Task: estimate the PBE0 result for tetragonal KLiGa2S4 (space group I-4).
Answer: calculated bandgap 4.41 eV

Q: What does AM05 give for La4Pd2Zn2BC (space group I4/mmm)?
A: The heat of formation is -0.23 eV/atom.

Q: What does SOGGA give for bridgmanite (MgSiO3) (space group Pnma)?
A: The calculated bandgap is 5.86 eV.
Experiment gives MgSiO3 (enstatite, Pbca) a band gap of 8.8 eV (300 K, normal-incidence specular reflectance).

Task: estimate the r²SCAN result for Mg3Rh2CuIn3 (space group P-62m).
Answer: room-temperature resistivity 18.6 micro-ohm cm

Task: estimate the EV93 result for rhombohedral Sc2B2AlN5 (space group R3m).
Answer: ⟨ε_∞⟩ 9.616 and direction-averaged n(0) 3.101

Q: What does r²SCAN give for ε-ditungsten carbide?
A: The room-temperature resistivity is 47.3 micro-ohm cm.
Experimentally, W2C (Fe2N type, P63/mmc) has a resistivity of 81 μΩ cm.

Q: What does Stillinger-Weber (force field) give for orthorhombic Zn5STe4 (space group Imm2)?
A: The incompressibility is 69 GPa.

Q: What does r2SCAN+D3(BJ) give for orthorhombic silicon carbide (space group Cmmm) ((001) biaxial strain, ε = +1.6%)?
A: The frequency of the lowest Γ-point optical mode (negative values denote imaginary frequencies) is 262.4 1/cm.

Task: estimate the HISS result for triclinic Au2Hg2Sc2TeS5 (space group P1).
Answer: calculated E_g (direct) 2.911 eV and harmonic mean of the directional hole effective masses 1.408 m₀

Task: estimate the HSE result for orthorhombic PdP2O6 (space group Pmna).
Answer: lattice parameter a 12.44 Å, lattice constant b 4.707 Å, unit cell dimension c 4.375 Å, mass density 3.426 g/cc, mean nearest-neighbour (NN) spacing 1.569 Å and smallest first-neighbour distance of oxygen 1.491 Å
Experiment gives it a = 12.472, b = 4.571, c = 4.233 Å (diffraction, on the paper's own axes).

Q: What does HSE give for tetragonal K2NaVO8 (space group I-42m)?
A: The calculated bandgap is 3.02 eV.

Task: estimate the PET-OMat-S (machine-learned potential) result for LiInTe2 (space group P-3m1) (+1.5% uniaxial strain along [11-20]) (remark: without LO-TO splitting).
Answer: maximum zone-center phonon frequency (no LO-TO splitting) 217 1/cm

Task: estimate the GGA-PBEsol result for orthorhombic CaBi2S4 (space group Cmcm) (remark: doubtful).
Answer: ⟨ε_∞⟩ 12.07 and direction-averaged n(0) 3.475

Task: estimate the r²SCAN result for tetragonal W2TaMo3 (space group P4mm) (fixed Ti2TaMo3 cell).
Answer: ρ_ph(300 K) in the ab plane 5.260 micro-ohm cm, phonon-induced electrical resistivity in the c direction at 300 K 6.005 micro-ohm cm, e-ph coupling constant 0.253 and average distance an electron travels between collisions at 300 K 18.30 nm

Task: estimate the r²SCAN result for rhombohedral Cd2Al2O5 (space group R3m).
Answer: cell volume per atom 11.7 Å^3/atom

Q: What does HSE03 give for orthorhombic Zn3Se2Te (space group Imm2)?
A: The calculated E_g (direct) is 1.888 eV.